crystal  symmetry  functional  remark  result  experiment
TlMnF4  C2/c  r2SCAN  the magnetic order is undecided  maximum local magnetic moment 3.25 μ_B; μ0M 0.51 T; E(lowest non-FM order) − E(FM) 0.0 meV per magnetic atom  TlMnF4 (phase not stated): ordered moment = 3.13 μB (for Mn, 1.34 K, neutron powder diffraction)
NiMnAl2O6  R-3  r²SCAN+U  the magnetic order is undecided  maximum local magnetic moment 2.61 μ_B; μ0M 0.00 T; E(lowest non-FM order) − E(FM) -16 meV per magnetic atom  -
K2VBr4F2  I4/mmm  r²SCAN+U+rVV10  -  maximum local magnetic moment 0.74 μ_B; μ0M 0.00 T; E(lowest non-FM order) − E(FM) -1 meV per magnetic atom  -
Mn3O4  Cmcm  r2SCAN  -  maximum local magnetic moment 4.13 μ_B; absolute value of the spin polarization at EF 100 %  Mn3O4 (hausmannite, I41/amd): ordered moment = 3.05 μB (for Mn, 29 K, octahedral B site)
tetragonal spinel CuCr2O4  -  r2SCAN  -  maximum local magnetic moment 2.30 μ_B; μ0M 0.00 T; E(lowest non-FM order) − E(FM) -1.3 meV per magnetic atom  ordered moment = 2.61 μB (for Cr, the total of its ferrimagnetic and antiferromagnetic components, at 2 K, by neutron diffraction, on a powder), saturation moment per atom = 0.071 μB (tetragonally distorted normal spinel, approximate value)
ZrMnFe  Imma  PBEsol  -  maximum local magnetic moment 1.43 μ_B; μ0M 0.61 T; absolute value of the spin polarization at EF 13 %; E(lowest non-FM order) − E(FM) 46 meV per magnetic atom  -
Ba3MnAsF5  P4/nmm  r²SCAN+U  -  maximum local magnetic moment 4.30 μ_B; μ0M 0.00 T; E(lowest non-FM order) − E(FM) -260 meV per magnetic atom  -
MnSbF8  Cmmm  r²SCAN+U+rVV10  -  maximum local magnetic moment 3.18 μ_B; μ0M 0.00 T; E(lowest non-FM order) − E(FM) -4 meV per magnetic atom  -
LiCoVO4  Imma  r2SCAN  -  maximum local magnetic moment 2.52 μ_B; μ0M 0.00 T; E(lowest non-FM order) − E(FM) -170 meV per magnetic atom  -
CrOsO4  Pnc2  r2SCAN  -  maximum local magnetic moment 2.25 μ_B; μ0M 0.00 T  -
Ni4PtO6  P2/m  r²SCAN+rVV10  -  maximum local magnetic moment 1.56 μ_B; μ0M 0.00 T; E(lowest non-FM order) − E(FM) -73 meV per magnetic atom  -
CsCuCrF6  Imma  r²SCAN+rVV10  -  maximum local magnetic moment 2.36 μ_B; μ0M 0.00 T; E(lowest non-FM order) − E(FM) -14 meV per magnetic atom  -
Sc3Cr3S7  R3  r2SCAN  -  maximum local magnetic moment 3.46 μ_B; μ0M 0.57 T; absolute value of the spin polarization at EF 46 %; E(lowest non-FM order) − E(FM) 44 meV per magnetic atom  -
Fe3Co4Si  Im-3m  PBE  -  maximum local magnetic moment 2.77 μ_B; μ0M 1.84 T; absolute value of the spin polarization at EF 40 %; E(lowest non-FM order) − E(FM) 141 meV per magnetic atom  -
SrLaTaVO6  Pc  r2SCAN  -  maximum local magnetic moment 2.00 μ_B; μ0M 0.00 T; E(lowest non-FM order) − E(FM) -42.1 meV per magnetic atom  -
Cr2AsO6  C2/m  r2SCAN  -  maximum local magnetic moment 2.08 μ_B; μ0M 0.00 T; E(lowest non-FM order) − E(FM) -9.1 meV per magnetic atom  -
Ca2Sc3Ge2Si2  P21/c  PBE  -  maximum local magnetic moment 0.12 μ_B; μ0M 0.03 T; absolute value of the spin polarization at EF 5 %; E(lowest non-FM order) − E(FM) 5 meV per magnetic atom  -
NaOsWO6  P2_1/m  r²SCAN+rVV10  -  maximum local magnetic moment 0.77 μ_B; μ0M 0.00 T; absolute value of the spin polarization at EF 0.0 %; E(lowest non-FM order) − E(FM) -90 meV per magnetic atom  -
Ag3CrO4  Amm2  r²SCAN+U  -  maximum local magnetic moment 0.89 μ_B; μ0M 0.10 T; E(lowest non-FM order) − E(FM) 33 meV per magnetic atom  -
Rb6Fe2Ge5As7  Cm  r2SCAN  -  maximum local magnetic moment 3.08 μ_B; μ0M 0.00 T; E(lowest non-FM order) − E(FM) -220 meV per magnetic atom  -
Sr2GdInS4  I4/mmm  PBE  -  maximum local magnetic moment 6.80 μ_B; μ0M 0.00 T; absolute value of the spin polarization at EF 0.0 %; E(lowest non-FM order) − E(FM) -1 meV per magnetic atom  -
TiMnPd2  I4/mmm  r2SCAN  -  maximum local magnetic moment 4.03 μ_B; μ0M 0.00 T; absolute value of the spin polarization at EF 0.0 %; E(lowest non-FM order) − E(FM) -28 meV per magnetic atom  -
CuCoMn2Se4  I-4  r2SCAN  -  maximum local magnetic moment 4.13 μ_B; μ0M 0.39 T; absolute value of the spin polarization at EF 100 %; E(lowest non-FM order) − E(FM) -80 meV per magnetic atom  -
CrCl3  P63/mcm  r²SCAN+rVV10  -  maximum local magnetic moment 2.63 μ_B; μ0M 0.00 T; E(lowest non-FM order) − E(FM) -73 meV per magnetic atom  CrCl3 (R-3): ordered moment = 2.86 μB (single crystal, for Cr, 5.5 K, single-crystal neutron diffraction); CrCl3 (phase not stated): saturation magnetisation = 0.388 T (1.5 K)